Simulation summary

Compound, Space group, Case, Method, Remark, Result, experiment
Zr₃SnO₈, Immm, -, vdW-DF-C09, doubtful: it includes the strain energy of another functional's geometry, "E_mix (ref. SnO₂ and ZrO₂, both P42/mnm) 19.12 meV/atom", -
InGaP₂, Cm, "neutral In self-interstitial (Inᵢ), 32-atom cell", HSE06, -, theoretical maximum gap around the Fermi energy 1.412 eV; theoretical HOMO-LUMO gap 0.000 eV, "undoped InGaP2 (alloy, F-43m): band gap 1.9 eV (295 K)"
YMnFeSi₂(100) surface, I4̄m2, 7.7 Å film, r²SCAN, -, electronic density of states near the Fermi level (within about 0.2 eV) 0.504 states/eV per atom; degree of spin polarisation around EF -3.00 %; maximum site-projected spin moment 3.447 μB, -
Cs2Rh2SeS3, Cm, -, M05, -, theoretical energy gap 2.81 eV, -
In2GaAl2BAs6, Cm, -, SOGGA11, -, volume per atom 22.8 Å³/atom, -
B2 VRu, Pm3̄m, "Hf-for-vanadium substitution (Hf_V), 1 in 16", PBEsol+DMFT, -, maximum PM-phase persistent d-shell moment 0.499 μB; highest instantaneous on-site magnetic moment of the d electrons 1.908 μB, -
Pb₂Sn₄Se₅Te, P3m1, "Sb-for-Sn substitution (Sb_Sn) (site 2 of 4), 1 in 12", PET-OMat-S (machine-learned potential), -, ΔE_sub 0.77 eV, -
SrPdTe, P63/mmc, "S substituting for Te, 1 in 18", OFR2, -, theoretical HOMO-LUMO gap 0.000 eV, -
MgLa₃Al₂(110) surface, P4/mmm, 10.6 Å film, mBEEF, -, workfunction 2.90 eV, -
Nb₆Mo₅Cu, Immm, -, HSE06, -, electronic density of states near the Fermi level (within about 0.4 eV) 0.583 states/eV per atom, -
LaRhNiSnAs, P4/nmm, "neutral B in an interstitial position (Bᵢ), 30-atom cell, from the pure elements", SOGGA, doubtful: it includes the strain energy of another functional's geometry, E_form 1.05 eV, -
VCo2Si3, R3m, "Pt substituting for Co (next to 7 Si and 1 V), 1 in 8", WC, -, electronic density of states near the Fermi level (within about 0.4 eV) 0.359 states/eV per atom, -